{"formula": "yttrium trialuminide (YAl3)", "sg": "Fm-3m", "xc": "DFT (PBEsol)", "DOS near E_F (about ±0.2 eV) [states/eV per atom]": 0.586}
{"formula": "InAlS3", "sg": "C2/m", "xc": "MACE-MPA-0 (machine-learned potential)", "remark": "without LO-TO splitting", "highest Γ-point phonon frequency [cm-1]": 352}
{"formula": "tetragonal lithium indium oxide", "case": "ε_biax = +3% in the (001) plane", "xc": "PBEsol+D3(BJ)", "V/N [Å³ per atom]": 11.0}
{"formula": "germanium monosulfide (GeS)", "sg": "P6_3mc", "experimental value": "GeS (amorphous): density 3.31 g/cm³ (red-brown form, specific gravity)", "xc": "rev-vdW-DF2", "theoretical density [g/cm3]": 3.443, "mean distance to the closest neighbouring atom [Å]": 2.476, "cell parameter a [Å]": 4.578, "c [Å]": 5.563, "min. NN distance for Ge [Å]": 2.476}
{"formula": "NiCu3Al6", "sg": "P3m1", "xc": "DFT (PBE)", "total magnetic moment per atom [μB per atom]": 0.00}
{"formula": "Ba2ZrSnO6", "sg": "Fm-3m", "case": "P = 6 GPa", "experimental value": "BaZr0.5Sn0.5O3 (alloy, Pm-3m) at ambient pressure: band gap 4.2 eV (UV-vis diffuse reflectance at room temperature)", "xc": "DFT (PBEsol)", "calculated energy band gap [eV]": 4.56}
{"formula": "Ga2PSb", "sg": "P4/mmm", "case": "in the In2PSb lattice", "xc": "WC", "DOS near E_F (about ±0.2 eV) [states/eV per atom]": 0.674}
{"formula": "Na3OCl", "sg": "Pm-3m", "case": "ε_biax = +2% in the (001) plane", "xc": "r2SCAN meta-GGA", "static ε_r": 19.4}